1. rocksalt lithium chloride: PET-OMATPES (a learned potential that was trained on r²SCAN), at its own relaxed structure and not DFT's volume 16.5 Å³ per atom [experiment: volume = 17.00 Å³/atom (diffraction)]